DFT results

With HSE, we obtain for the BaSrPtGe(11$\bar{2}$0) surface [R3m, no. 160] (11.0 Å thick film) a calculated band-gap energy of 0.00 eV. Calculations on Hf2Cu2GeSiBiSb [I212121] with HSE (remark: doubtful: it includes the strain energy of another functional's geometry) yield an energy relative to the composition-weighted average of Hf$_2$Cu$_2$GeSiSb$_2$ and Hf$_2$Cu$_2$GeSiBi$_2$ in their P$\bar{4}$m2 forms of 4.100 meV/atom. Calculations on the neutral point defect $\mathrm{Au_{Ag}}$ (site 1 of 2) in PdAuAg$_6$ [P$\bar{6}$m2, no. 187] (periodic cell with 24 atoms) with GGA-PBEsol yield an average DOS within approximately ±0.4 eV of the Fermi level of 0.281 states/eV per atom. Calculations on the point defect $\mathrm{Fe_{W}}$ in V$_2$W [Fd$\bar{3}$m, no. 227] (12.5% Fe-doped) with GGA-PBEsol yield an average DOS within approximately ±0.4 eV of the Fermi level of 0.749 states/eV per atom, a spin polarisation near the Fermi level of 16.06 %, a total magnetic moment per cell of 3.284 Bohr magnetons and a maximum spin magnetic moment on a single atom of 2.459 Bohr magnetons. Calculations on the ordered IrIn$_{0.2}$Ga$_{0.8}$(110) surface [P4/mmm, no. 123] (8.5 Å thick film) with SevenNet-l3i5 (machine-learned potential) yield a surface energy per unit area of 1.31 J/m^2. Calculations on the PdSnSe$_2$(11$\bar{2}$0) surface [R$\bar{3}$m, no. 166] (7.9 Å thick film) with GGA-PBEsol yield an average DOS within approximately ±0.2 eV of the Fermi level of 0.631 states/eV per atom. With B3PW91, we obtain for Si15Cl [Cm] (far pair) (remark: doubtful) a calculated max. energy gap near E$_F$ of 0.873 eV and a calculated HOMO-LUMO gap of 0.873 eV. Calculations on the PbCdSn$_2$Te$_4$(010) surface [C2/m, no. 12] (8.8 Å thick film) with r²SCAN yield an electron affinity χ of 4.09 eV. Calculations on Li$_3$Cu$_2$O$_4$ [C2/m, no. 12] with r²SCAN yield a net magnetization of 0.11 Bohr magnetons per atom. Calculations on ZrNbSn [I4/mmm, no. 139] with GGA-PBEsol yield an enthalpy of formation of -0.46 eV per atom. With HSE03, we obtain for the point defect $\mathrm{In_{Ag}}$ (site 3 of 3) in Ag$_2$Cu [C2/m, no. 12] (substitution level 1/24) an average DOS within approximately ±0.4 eV of the Fermi level of 0.240 states/eV per atom. Calculations on Ca$_2$Pt$_3$Zn [R$\bar{3}$m, no. 166] with r²SCAN yield a cell length a of 5.557 angstrom and a c-axis lattice parameter of 12.36 angstrom. With r²SCAN, we obtain for the ZnVO$_3$(100) surface [Pnma, no. 62] (5.1 Å thick film) an IP of 4.77 eV. Calculations on the point defect $\mathrm{Ca_{Ta}}$ in Ba$_2$LaTaO$_6$ [R$\bar{3}$, no. 148] (substitution level 1/4) with HSE yield a calculated max. energy gap near E$_F$ of 3.388 eV, a calculated HOMO-LUMO gap of 1.079 eV, a total magnetic moment per cell of 3 Bohr magnetons and a maximum spin magnetic moment on a single atom of 0.455 Bohr magnetons. With HSE, we obtain for the point defect $\mathrm{Sc_{Sn}}$ in stannite-type copper cadmium tin selenide (substitution level 1/4) (remark: doubtful) a calculated max. energy gap near E$_F$ of 0.885 eV. When undoped Cu2CdSnSe4 (I-42m) is measured, the band gap is 0.98 eV. With HSE, we obtain for Nb$_4$Co$_3$IrPb$_4$ [P$\bar{4}$3m, no. 215] a mean atomic volume of 18.5 Å3/atom. Calculations on the NiSn$_3$(0001) surface [P6$_3$/m, no. 176] (7.9 Å thick film) with LDA yield a work function Φ of 4.29 eV. With LDA, we obtain for tricopper silicide [Pm$\bar{3}$m, no. 221] an average DOS within approximately ±0.2 eV of the Fermi level of 0.284 states/eV per atom and an average v$_F$ of 9.942 10⁵ m/s. With WC, we obtain for the point defect $\mathrm{Nb_{W}}$ in TaWGeSi$_3$ [P4mm, no. 99] (substitution level 1/4) an average DOS within approximately ±0.4 eV of the Fermi level of 0.253 states/eV per atom. Calculations on the hexagonal cadmium selenide(10$\bar{1}$0) surface (11.2 Å thick film) with r2SCAN+D4 yield an IP of 5.96 eV. As measured, CdSe (P63mc) has an ionisation energy of 6.65 eV. Calculations on the (010) surface of RhNi3Si2 [Pmc21] (6.9 Å film) with HISS yield a calculated band-gap energy of 0.00 eV. Calculations on the (11-20) surface of CsBr3 [R-3m] (16.0 Å film) with r²SCAN yield an electron affinity χ of 4.34 eV. Calculations on the BaIr$_2$In$_5$(010) surface [Immm, no. 71] (11.8 Å thick film) with r²SCAN yield a work function Φ of 3.72 eV. Calculations on the Li$_2$TiN$_2$(11$\bar{2}$0) surface [P$\bar{3}$m1, no. 164] (9.1 Å thick film) with GGA-PBEsol yield a surface energy per unit area of 1.59 J/m^2. With r²SCAN, we obtain for ordered ZrMo$_{0.5}$W$_{1.5}$O$_8$ [P1, no. 1] a mean atomic volume of 13.0 Å3/atom. Calculations on the LaIr$_2$Al$_2$(100) surface [P4/nmm, no. 129] (12.8 Å thick film) with MS-B86bl (remark: doubtful: it includes the strain energy of another functional's geometry) yield a surface energy per unit area of 1.61 J/m^2. With GGA-PBEsol, we obtain for the neutral point defect $\mathrm{V_{La}}$ in La$_2$Ir$_3$PdSi$_4$ [P$\bar{4}$m2, no. 115] (periodic cell with 30 atoms) an average DOS within approximately ±0.4 eV of the Fermi level of 0.603 states/eV per atom. With SevenNet-l3i5 (machine-learned potential), we obtain for RhCo5Ni [Cm] a mean atomic volume of 11.5 Å3/atom. Calculations on the LaPd$_4$Sn$_2$(001) surface [P4$_2$/mnm, no. 136] (10.6 Å thick film) with GGA-PBEsol yield a calculated band-gap energy of 0.00 eV. Calculations on the AuAg$_3$(001) surface [Cmcm, no. 63] (7.1 Å thick film) with GGA-PBEsol yield a surface energy per unit area of 1.02 J/m^2. With SevenNet-0 (machine-learned potential), we obtain for Y2CS [P63/mmc] a C44 of 58.35 GPa, a ν (Hill average) of 0.269, a polycrystalline longitudinal sound velocity of 6.122 km/s, an aggregate shear-wave velocity V$_S$ of 3.440 km/s and an elastic Debye temperature θ$_D$ of 425.4 K. Calculations on the neutral point defect $\mathrm{Sc_{Y}}$ (site 2 of 4) in Y$_5$Sc$_3$ [P4mm, no. 99] (periodic cell with 32 atoms) with HSE12s yield an average DOS within approximately ±0.4 eV of the Fermi level of 1.557 states/eV per atom.